We ran PBEsol+SOC on triclinic MnAl2S2Se2 (P1) and found that its largest on-site spin moment is 4.264 Bohr magnetons and its maximum absolute m_orb over all atomic sites is 0.010 Bohr magnetons.

We ran HSE06 on hexagonal CaLiP (P63/mmc) and found that its computed minimum direct band gap is 2.382 eV, its directional harmonic mean hole mass ⟨1/mh*⟩⁻¹ is 0.286 m₀, its shear modulus (VRH average) is 44.55 GPa, its modulus of elasticity (Hill average) is 104.6 GPa, its C11 is 127.0 GPa and its C12 is 28.09 GPa.

We ran r2SCAN+D3(BJ) on tetragonal KNaMg2As2 (P4mm) (remark: doubtful: it includes the strain energy of another functional's geometry) and found that its enthalpy of formation is -0.82 eV atom⁻¹.

We ran r²SCAN on cubic Nb3Rh (Pm-3n) and found that its maximum phonon frequency at Γ (simulation cell) is 302.0 cm-1, its Poisson's ratio (Hill) is 0.309, its polycrystalline P-wave velocity is 6.040 km s⁻¹, its polycrystalline transverse sound velocity is 3.173 km s⁻¹ and its ΘD (elastic) is 410.6 K.

When cubic Ba2SrCa (F-43m) is calculated with rMS-RPBEl (remark: doubtful), the Fermi velocity averaged over the Fermi surface is 2.023 10⁵ m/s.

We ran r²SCAN on monoclinic BaSnHgO2Cl2 (Cm) (remark: without LO-TO splitting) and found that its highest phonon wavenumber at q = 0 (without LO–TO splitting) is 557 cm-1.

We ran SG4 on Ta5W3N8 (C2/m) and found that its enthalpy of formation is -0.81 eV atom⁻¹.

When triclinic Si3GeN4O2 (P1) is calculated with r2SCAN+D3(BJ)-ATM, the maximum phonon frequency at Γ (simulation cell) is 1014 cm-1 and the enthalpy of mixing ΔH_mix from the Cc end members Ge2N2O and Si2N2O is 5.531 meV atom⁻¹.

When CaRh3Sn2 (P6mm) is calculated with PET-OMat-S (machine-learned potential), the lowest zone-centre optic mode frequency (negative when imaginary) is 61.55 cm-1.

When tetragonal LaCu2BiO2Se2 (P4mm) is calculated with r²SCAN, the lowest zone-centre optic mode frequency (negative when imaginary) is 42.86 cm-1.

When LaSiAl (P63/mmc) is calculated with PBEsol (remark: doubtful), the D(E) averaged from about 0.2 eV below to about 0.2 eV above EF is 0.262 states/eV per atom and the Drude plasma energy ħω_p along the c axis is 2.069 eV. When LaSiAl (I41md) is measured, the plasma energy is 1.49 eV (single crystal, 295 K, infrared reflectivity).

We ran HSE06 on orthorhombic VSe2 (Pnma) (in the unit cell of HfSe2) and found that its computed electronic band gap is 0.00 eV.

When tetragonal Sc2HfInC (P4/mmm) (+1.5% [110] uniaxial strain, lateral dimensions fixed) is calculated with r2SCAN+rVV10, the D(E) averaged from about 0.2 eV below to about 0.2 eV above EF is 0.397 states/eV per atom.

When rhombohedral Mg2Zn3S4Te (R3m) is calculated with mBEEF, the directional harmonic mean hole mass ⟨1/mh*⟩⁻¹ is 0.453 m₀.

We ran r2SCAN+D4 on monoclinic MgCd3S2TeSe (Cm) and found that its atomic volume is 27.5 A^3/atom.

We ran AM05 on Ni3Si (P63/mmc) and found that its enthalpy of formation is -0.54 eV atom⁻¹. Measurements on Ni3Si (Pm-3m) find a formation enthalpy of -149 kJ/mol (298 K).

We ran MACE-MPA-0 (machine-learned potential) on tetragonal PdNi4Zn5 (P4/mmm) (remark: doubtful: it relaxed to a cell whose proportions differ from the given one's by over 8%) and found that its shear modulus (VRH average) is 39.52 GPa, its modulus of elasticity (Hill average) is 108.2 GPa, its C11 is 146.4 GPa, its C12 is 132.6 GPa, its C13 is 131.9 GPa and its C33 is 155.6 GPa.

When AgAl4 (R-3m) (-2% uniaxial strain along [11-20]) is calculated with PET-OMAD-S (machine-learned potential), the elastic strain energy is 2.073 meV atom⁻¹ and the uniaxial stress (tension positive) is -2.112 GPa.

When tetragonal SrIr2Si2 (I4/mmm) is calculated with TPSS, the D(E) averaged from about 0.2 eV below to about 0.2 eV above EF is 0.275 states/eV per atom.

When orthorhombic Ti2HfSn (Cmcm) is calculated with AM05 (remark: doubtful: it includes the strain energy of another functional's geometry), the enthalpy of formation is -0.35 eV atom⁻¹.

When Au2InAlS2Se2 (C2) (-1% biaxial strain in the (010) plane) is calculated with PBEsol, the atomic volume is 23.6 A^3/atom.

When orthorhombic TaPt5 (Cmmm) is calculated with PET-OMat-S (machine-learned potential), the atomic volume is 15.8 A^3/atom.

When hexagonal ZrTaSi (P-62m) is calculated with MACE-MPA-0 (machine-learned potential), the shear modulus (VRH average) is 103.8 GPa, the modulus of elasticity (Hill average) is 261.0 GPa, the C11 is 313.3 GPa, the C12 is 123.7 GPa, the C13 is 117.8 GPa and the C33 is 271.8 GPa.

When orthorhombic Y2Ga3N5 (Imm2) is calculated with PET-MAD-S 1.6 (machine-learned potential), the atomic volume is 12.7 A^3/atom.